With r2SCAN meta-GGA, we obtain for V5B6 (space group Cmmm) a G-modulus of 253 GPa and a Young's modulus of 589 GPa.
With r2SCAN meta-GGA, we obtain for Zn2BeP2 (space group P1) a G-modulus of 44 GPa and a Young's modulus of 111 GPa.
Calculations on Ga2ZnGeP4 (space group I-42m) with r2SCAN meta-GGA yield a G-modulus of 57 GPa and a Young's modulus of 139 GPa.
With r2SCAN meta-GGA, we obtain for Ta4LiN3 (space group R-3m) a G-modulus of 108 GPa and a Young's modulus of 273 GPa.
Calculations on Sc2Ti2V3Mo5B8C4 (space group Amm2) with DFT (PBEsol) yield a G-modulus of 181 GPa and a Young's modulus of 445 GPa.
Experimentally, KTaO3 (Pm-3m) has a shear modulus of 124 GPa and a Young's modulus of 316 GPa. With r2SCAN meta-GGA, we obtain for cubic potassium tantalate a G-modulus of 135 GPa and a Young's modulus of 334 GPa.
With r2SCAN meta-GGA, we obtain for GaHf2N (space group P63/mmc) a G-modulus of 112 GPa and a Young's modulus of 276 GPa.
With r2SCAN meta-GGA, we obtain for Nb2BS (space group P63/mmc) a G-modulus of 126 GPa and a Young's modulus of 309 GPa.
Calculations on W4VB3 (space group P4/mbm) with r2SCAN meta-GGA yield a G-modulus of 208 GPa and a Young's modulus of 518 GPa.
With r2SCAN meta-GGA, we obtain for Sc3B4O (space group R-3m) a G-modulus of 183 GPa and a Young's modulus of 418 GPa.
Calculations on SnTh3O4 (space group P4/mmm) with DFT (PBEsol) yield a G-modulus of 60 GPa and a Young's modulus of 156 GPa.
In experiments on ZnS (P63mc), the shear modulus is 33.3 GPa (single crystal) and the Young's modulus is 87.3 GPa (single crystal). Calculations on wurtzite zinc sulfide (space group P63mc) with r2SCAN meta-GGA yield a G-modulus of 35 GPa and a Young's modulus of 92 GPa.
With r2SCAN meta-GGA, we obtain for MgIn2GeN4 (space group I-42m) a G-modulus of 70 GPa and a Young's modulus of 181 GPa.
Calculations on Ta8Ge (space group R-3) with r2SCAN meta-GGA yield a G-modulus of 51.7 GPa and a Young's modulus of 142 GPa.
Calculations on OsEr (space group Pm-3m) with DFT (PBEsol) yield a G-modulus of 58 GPa and a Young's modulus of 155 GPa.
Calculations on LiSi2N3 (space group P31) with r2SCAN meta-GGA yield a G-modulus of 132 GPa and a Young's modulus of 315 GPa.